Ge$_2$SeTe (P2$_1$/m), freestanding sheet, 1-layer slab by rev-vdW-DF2 → cleaving energy 0.48 J m⁻²
TiPtSSe$_3$ (P3m1), point defect H$_\text{i}^{×}$, calculated in a cell of 24 atoms by GFN1-xTB (tight binding) (remark: doubtful: it relaxed to a cell whose proportions differ from the given one's by over 8%) → DOS within ~0.4 eV of E$_F$ 0.866 states/eV per atom
Sc$_3$In$_2$N$_5$, (100)-oriented film, t$_{film}$ ≈ 9 Å, surface ∥ parent {211}_cubic, outermost Sc → Al by PBEsol → electron affinity (EA) 4.42 eV
CuBiS2 (Pnma), (100) surface, 15.4 Å film by PBEsol → electron affinity (EA) 4.22 eV
TiO2 (P3121), Hf substituting for Ti, 1 in 9 by PBEsol → calculated largest energy gap near the Fermi level 3.503 eV, calculated highest occupied to lowest unoccupied eigenvalue gap 3.503 eV [measured: undoped TiO2 (phase not stated): band gap 3.0 eV (298 K)]
HfNbCN (P4/mmm), (110)-oriented surface, film thickness 11.2 Å by LDA (VWN) (remark: doubtful: it includes the strain energy of another functional's geometry) → surface energy σ 1.93 J m⁻²
BiF$_5$ (I4/m) by PBE+D3(BJ) → lattice constant a 6.630 Å, cell parameter along the c axis 4.328 Å [measured: a = 6.581, c = 4.229 Å (diffraction)]
altaite (PbTe), (001)-oriented surface, film thickness 9.7 Å by r2SCAN (remark: doubtful: it includes the strain energy of another functional's geometry) → surface energy σ 0.24 J m⁻²
Al$_2$InGa$_2$P$_3$As$_2$ (Cm) by LDA (remark: doubtful: it includes the strain energy of another functional's geometry) → ΔE$_{mix}$ vs. Cm In$_3$Ga$_2$P$_3$As$_2$ and Cm Al$_3$Ga$_2$P$_3$As$_2$ 3.707 meV/atom
TiSnSSe$_3$ (Pm), freestanding sheet, 3-layer by LDA → DOS within ~0.2 eV of E$_F$ 0.236 states/eV per atom
WMoN (I41md), (110) surface, 6.0 Å film by r2SCAN → calculated bandgap energy 0.00 eV
InBi (P4/nmm), (100)-oriented surface, film thickness 7.3 Å by PBE (remark: doubtful) → DOS within ~0.2 eV of E$_F$ 0.514 states/eV per atom